Computed values

monoclinic CrCl3 was studied in PBE0, where its spin moment of chromium equals 2.76 μ_B. When CrCl3 (vacancy-ordered CdCl2 type) is measured, the ordered moment is 3 μB (for Cr).

Within DFT (r2SCAN), MgCr2O4 (Cmcm) is found to have a spin moment of chromium of 2.34 μ_B. In the lab, MgCr2O4 (phase not stated) shows an ordered moment of 2.63 μB (for Cr, 4.2 K).

Within HSEsol, Ba3Cr2O8 (R-3m) is found to have a spin moment of chromium of 0.74 μ_B.

Within MS2, rock-salt CrN is found to have a spin moment of chromium of 2.24 μ_B. As measured, it has an ordered moment of 2.4 μB (for Cr, in the orthorhombic phase below the Néel point, by neutron diffraction).

CrP4 (C2/c) was studied in r2SCAN+D4, where its spin moment of chromium equals 1.40 μ_B.

HgCr2Se4 (Fd-3m) was studied in DFT (LDA), where its spin moment of chromium equals 2.70 μ_B. Measurements on it find an ordered moment of 3 μB (for Cr, 2 K, saturation magnetization per Cr ion).

Cr23C6 (Fm-3m) was studied in AM05, where its spin moment of chromium equals 0.00 μ_B.

Within PBE+D3, orthorhombic Cr7C3 is found to have a spin moment of chromium of 0.00 μ_B.

Within vdW-DF2, anti-NiAs-type CrH is found to have a spin moment of chromium of 0.00 μ_B.

PdCrO2 delafossite was studied in BEEF-vdW, where its spin moment of chromium equals 2.33 μ_B. In the lab, it shows an ordered moment of 2.2 μB (for Cr, at 2 K, by neutron diffraction, on a single crystal).

CrF3 (R-3c) was studied in DFT (r2SCAN), where its spin moment of chromium equals 2.38 μ_B. When it is measured, the ordered moment is 3 μB (rhombohedral VF3 type, for Cr, neutron diffraction).

Within rVV10, pseudo-hollandite TlCr5Se8 is found to have a spin moment of chromium of 2.68 μ_B.

A15 Cr3Ga (Pm-3n) was studied in DFT (r2SCAN), where its spin moment of chromium equals 2.98 μ_B.

Within DFT (LDA), spinel ZnCr2O4 is found to have a spin moment of chromium of 2.20 μ_B.

Within PBE+U, CrF2 (P21/c) is found to have a spin moment of chromium of 3.11 μ_B. When it is measured, the ordered moment is 4 μB (distorted rutile, for Cr).

Within BLYP, spinel CdCr2Se4 (Fd-3m) is found to have a spin moment of chromium of 2.90 μ_B.